Calculated properties

Compound  Symmetry  Functional  Volume [Å³/atom]  experiment
calcium fluoride (CaF$_2$)  P4/mmm  DFT (r2SCAN)  13.7  CaF2 (Fm-3m): volume = 13.59 Å³/atom (diffraction)